Q: What does HSE06+D3 give for H2NNa (space group P-42_1m) ((001) biaxial strain, ε = -1.5%) (remark: doubtful: two programs disagree under rVV10)?
A: The lattice parameter c is 4.191 angstrom.

Q: What does HSE give for CdZnSi2As4 (space group I-4) (+2% biaxial strain in the (100) plane)?
A: The lattice parameter c is 11.20 angstrom, the volumetric mass density is 4.753 g/cc, the avg. NN distance r_NN is 2.427 angstrom, the minimum distance from Zn to its nearest neighbors is 2.511 angstrom, the longest center-to-vertex distance in the Zn coordination polyhedron is 2.520 angstrom and the out-of-plane strain normal to (100) is -1.871 %.

Q: What does r²SCAN give for MoO8Ta2 (space group Cmm2) (remark: doubtful: two programs disagree under PBEsol)?
A: The lattice parameter c is 3.899 angstrom.

Task: estimate the r²SCAN result for macedonite (PTO) ([100] axis strained uniaxially by -2.4%) (remark: doubtful: two programs disagree under PBEsol).
Answer: lattice parameter c 4.546 angstrom
Experiment gives unstrained PbTiO3 (tetragonal perovskite, P4mm) a = 3.9, c = 4.142 Å (298 K, X-ray powder diffraction).

Task: estimate the r²SCAN+D3(BJ) result for BSe (boron monoselenide) (space group R-3m) ((0001) biaxial strain, ε = +1%) (remark: doubtful: two programs disagree under rev-vdW-DF2).
Answer: lattice parameter c 21.09 angstrom and out-of-plane strain normal to (0001) -0.327 %

Q: What does r²SCAN give for Cu2GaRh (space group P4/mmm) (remark: doubtful)?
A: The lattice parameter c is 3.910 angstrom.

Q: What does r²SCAN give for RbReCl6 (space group R-3) (-0.5% biaxial strain in the (10-10) plane)?
A: The lattice parameter c is 8.545 angstrom, the volumetric mass density is 3.732 g/cc, the avg. NN distance r_NN is 2.464 angstrom, the minimum distance from Rb to its nearest neighbors is 3.481 angstrom, the longest center-to-vertex distance in the Rb coordination polyhedron is 3.661 angstrom and the out-of-plane strain normal to (10-10) is 0.478 %.

Q: What does HSE06+D3 give for solid hydrogen peroxide (HO) (space group P4_12_12)?
A: The lattice parameter c is 7.624 angstrom, the volumetric mass density is 1.827 g/cc, the avg. NN distance r_NN is 0.992 angstrom, the minimum distance from H to its nearest neighbors is 0.992 angstrom and the longest center-to-vertex distance in the H coordination polyhedron is 0.992 angstrom.
As measured, it has a = 4.06, c = 8 Å (diffraction) and a density of 1.6436 g/cm³ (solid, 267 K).

Q: What does r²SCAN give for rhombohedral aluminium carbide ([11-20] axis strained uniaxially by +1.2%)?
A: The lattice parameter c is 24.90 angstrom, the volumetric mass density is 2.968 g/cc, the avg. NN distance r_NN is 1.961 angstrom, the minimum distance from Al to its nearest neighbors is 1.914 angstrom, the longest center-to-vertex distance in the Al coordination polyhedron is 2.184 angstrom and the mean lateral strain ε_lat is -0.252 %.
When unstrained Al4C3 (D7_1 type, R-3m) is measured, a = 3.33, c = 24.98 Å. When unstrained Al4C3 (R-3m) is measured, the density is 2.99 g/cm³ (specific gravity).

Q: What does GGA-PBEsol give for 3R-silver indium oxide ([11-20] axis strained uniaxially by +2%)?
A: The lattice parameter c is 18.76 angstrom, the volumetric mass density is 7.185 g/cc, the avg. NN distance r_NN is 2.090 angstrom, the minimum distance from In to its nearest neighbors is 2.165 angstrom, the longest center-to-vertex distance in the In coordination polyhedron is 2.187 angstrom and the mean lateral strain ε_lat is -0.516 %.
In experiments on unstrained AgInO2 (3-layer polytype, R-3m), a = 3.277, c = 18.887 Å (powder XRD).

Task: estimate the r²SCAN result for Ge2HfO8Zr (space group I-4m2) ((100) biaxial strain, ε = +1.5%).
Answer: lattice parameter c 6.361 angstrom, volumetric mass density 6.294 g/cc, avg. NN distance r_NN 1.813 angstrom, minimum distance from Zr to its nearest neighbors 2.112 angstrom, longest center-to-vertex distance in the Zr coordination polyhedron 2.352 angstrom and out-of-plane strain normal to (100) -0.891 %

Q: What does r²SCAN give for Al2InN4Sc (space group P-4m2) ((100) biaxial strain, ε = +2.4%)?
A: The lattice parameter c is 9.585 angstrom, the volumetric mass density is 4.299 g/cc, the avg. NN distance r_NN is 1.989 angstrom, the minimum distance from N to its nearest neighbors is 1.922 angstrom, the longest center-to-vertex distance in the N coordination polyhedron is 2.172 angstrom and the out-of-plane strain normal to (100) is -1.388 %.